DFT results

We ran PET-OMAD-S+D3(BJ) (machine-learned potential) on C10H6Te2 in P-1 and found that its mean atomic volume is 11.6 Å3/atom. When it is measured, the volume is 13.11 Å³/atom (298 K, diffraction). We ran MACE-MPA-0 (machine-learned potential) on BaSrYFeO6 in F-43m and found that its mean atomic volume is 14.1 Å3/atom. When Cu$_{4}$LuYO$_{8}$ in I-4 is calculated with r2SCAN, the mean atomic volume is 10.7 Å3/atom. When Ga in Fm-3m is calculated with MACE-MPA-0 (machine-learned potential), the mean atomic volume is 18.8 Å3/atom. Experiment gives Ga (Cmcm) a volume of 18.68 Å³/atom (257 K, diffraction).